compound, symmetry, system, functional, remark, result, lab value
MgGa2GeO6, R3, -, r2SCAN+rVV10, -, atomic volume 9.5 Å3/atom, -
KTh2ZrAs4, R-3m, (0001) facet, r2SCAN, -, surface energy per unit area 0.53 J/m2, -
BaRu2Sb2, I4/mmm, (0 0 1) facet, r2SCAN, -, workfunction 1.61 eV, -
LaZnGa, P6_3mc, -, PBEsol, -, magnetization M 0.00 μ_B/atom, -
V3W2Si3, P6_3/mcm, -, r2SCAN, -, max. atomic moment 1.52 μ_B; volume magnetization μ0M 0.00 T; Fermi-level spin polarization magnitude 0.0 %; energy of the lowest non-ferromagnetic order relative to the ferromagnetic state -20 meV per magnetic atom, -
Hf7Ti4N12, R-3m, -, r2SCAN, -, magnetization M 0.00 μ_B/atom, -
ThCuAs2, P4/nmm, -, r2SCAN, -, formation energy per atom -0.91 eV atom⁻¹, -
NbO2Br, Pmn21, -, r2SCAN+rVV10, -, formation energy per atom -2.21 eV atom⁻¹, -
ZrPd, P4/nmm, -, r2SCAN, -, atomic volume 18.7 Å3/atom, -
"GaN grown in a hydrogen ambient (10^−1 bar, 1000 °C, anion share 0.8) with Mg at a doping level of 10^18.5 cm⁻³ and given a post-growth anneal at 800 °C", -, -, VASP (PBEsol), "hydrogen from H2 or its compound with the anion, whichever gives it the lower chemical potential", acceptor level EA 0.218 eV, -
Ti6N2H, P-31m, -, r2SCAN, -, ρ_calc 4.76 g/cm^3; cohesion energy 5.48 eV atom⁻¹; DOS(EF) 0.727 per eV per atom, -
GaOCl, P4/nmm, -, HSE06, -, calculated Eg (direct) 4.14 eV, -
TmNi2B2C, I4/mmm, -, r2SCAN, -, atomic volume 10.5 Å3/atom, -
LaY, P4/nmm, (0 0 1) facet, PBE, -, workfunction 2.68 eV, -
CdI2-type GeI2, -, -, HSE06+D3, -, formation energy per atom -0.33 eV atom⁻¹, "formation enthalpy = -77.83 kJ/mol (powder, 298 K, solution calorimetry)"
AcPdBi, P63/mmc, -, r2SCAN, -, magnetization M 0.00 μ_B/atom, -
Cs2GeCl6, Fm-3m, -, r2SCAN+rVV10, -, calculated Eg (direct) 2.52 eV, -
LaCuC, C2/m, (2 0 1) facet, r2SCAN, -, surface energy per unit area 0.90 J/m2, -
La2NH, R-3m, (10-14) facet, r2SCAN, -, workfunction 2.60 eV, -
Ca3MgV2O9, C2/c, -, r2SCAN, -, atomic volume 11.1 Å3/atom, -
LiP, P2_1/c, -, r2SCAN, -, atomic volume 15.7 Å3/atom, volume = 15.58 Å³/atom (diffraction)
BaCu2S2, Pnma, -, r2SCAN, -, magnetization M 0.00 μ_B/atom, -
La2Pt, Pnma, -, r2SCAN, -, max. atomic moment 0.07 μ_B; volume magnetization μ0M 0.05 T; Fermi-level spin polarization magnitude 11 %, -
10^18.7 cm⁻³ Be-doped GaAs from growth at 900 °C and anion share 0, -, -, our DFT code (r2SCAN), an upper limit, common logarithm of the compensating charge per cubic centimetre 12, -
Au-covered Ir(111) at a strain of +2%, -, -, our DFT code (PBE), -, d-band center relative to the Fermi level -3.66 eV; minimum energy change for swapping with a second-layer atom 1.49 eV; overpotential for oxygen electroreduction 0.802 V; dissolution potential 1.61 V, -
Si3O5Br2, I-4, -, r2SCAN, -, atomic volume 26.1 Å3/atom, -
CoTaTe2, P21/c, compare: structure, PBEsol against the same structure, -, PBEsol energy relative to the lower-energy structure in its trial report 47 meV per atom, -
L21 Rh2ZrSn, -, -, r2SCAN, -, atomic volume 17.1 Å3/atom, -
ZrGa2, Cmmm, (1 0 0) facet, r2SCAN, -, surface energy per unit area 1.25 J/m2, -
ZnSO4, Cmcm, -, DD-r2SCANH with spin-orbit coupling, -, calculated energy gap 8.09 eV, -
Ba2ZrSnO6, Fm-3m, -, HSE06, -, calculated energy gap 5.84 eV, "BaZr0.5Sn0.5O3 (alloy, Pm-3m): band gap = 4.2 eV (UV-vis diffuse reflectance at room temperature)"
Be4GaAsTe4, Imm2, (0 1 0) facet, band alignment in G0W0 (on r2SCAN's bands), -, E_vac − E_VBM at the G0W0 level 6.12 eV; one-shot GW electron affinity at the most stable facet 3.34 eV, -